| Formula | Space group | Case | Method | Remark | Result | observed |
|---|---|---|---|---|---|---|
| Cu7W6 | R-3m | under uniaxial strain of +2% in the [1-100] direction | SevenNet-0 (machine-learned potential) | - | energy relative to the unstrained cell 1.648 meV/atom; uniaxial stress, positive in tension 2.906 GPa | - |
| hexagonal iron germanide | P6/mmm | under uniaxial strain of +0.8% in the [11-20] direction | MACE-MPA-0 (machine-learned potential) | - | volume 14.2 Å³/atom | unstrained FeGe (P213): volume = 12.89 Å³/atom (diffraction) |
| BaCs2Te2 | Ibam | - | PET-OMAD-S+D3(BJ) (machine-learned potential) | - | bulk modulus 12 GPa | - |
| Ru6MnTa | P4/mmm | - | r2SCAN meta-GGA | doubtful | formation energy -0.05 eV/atom | - |
| BaCaAg2As2 | P-3m1 | +1.5% uniaxial strain along [11-20] | evGW0@r2SCAN | - | computed smallest direct gap 0.257 eV | - |
| InAlGa4Sc2O12 | C2 | ε = +2% along [100], all other strain components zero | r2SCAN meta-GGA | - | energy relative to the unstrained cell 3.153 meV/atom; uniaxial stress, positive in tension 4.800 GPa | - |
| C14H12N2S4 | P-1 | - | SCAN0 | - | computed band gap 2.48 eV | - |
| LaFCl2 | P63/mmc | -0.8% equibiaxial strain in (0001) | SevenNet-l3i5+D3(BJ) (machine-learned potential) | - | energy relative to the unstrained cell 1.406 meV/atom; mean in-plane stress, positive in tension -1.212 GPa | - |
| CrCs2ClBr5 | I4mm | NM calculation | r2SCAN meta-GGA | - | volume 33.2 Å³/atom | - |
| MnCdSe2 | Cm | +0.8% equibiaxial strain in (001) | r2SCAN meta-GGA | - | hole mass (harmonic mean over directions) 0.448 m_e; largest spin moment on one atom 4.395 μB; energy relative to the unstrained cell 0.953 meV/atom; mean in-plane stress, positive in tension 0.699 GPa | - |
| C8H12O4 | P-1 | at 4 GPa | r2SCAN+D3(BJ)-ATM | - | computed band gap 3.52 eV | - |
| FeMnYSi2 | F222 | pressure: 6 GPa | SOGGA | - | net magnetic moment 0.50 μB/atom | - |
| zinc zirconate | Pnma | - | DFT (PBEsol) | - | shear modulus (Hill average) 79.55 GPa; Young's modulus (Hill average) 208.8 GPa; Poisson's ratio (Hill average) 0.312; longitudinal speed of sound in a polycrystal 6.978 km/s; transverse speed of sound in a polycrystal 3.644 km/s | - |
| MnBa3Sb2O6 | P-3m1 | pressure: 3 GPa | DFT (PBEsol) | - | net magnetic moment 0.36 μB/atom | - |
| Pt2CoMgB | P4/mmm | fixed MgCoNi2B cell | r2SCAN meta-GGA | doubtful: the run may have ended in a false, metastable or unconverged electronic or spin state | shear modulus (Hill average) 136.1 GPa; Young's modulus (Hill average) 362.4 GPa; elastic constant C13 210.8 GPa; elastic constant C33 359.3 GPa | - |
| LaMnSbO6 | P312 | -2% biaxial strain in the (0001) plane | PET-OMat-S (machine-learned potential) | - | volume 13.3 Å³/atom | - |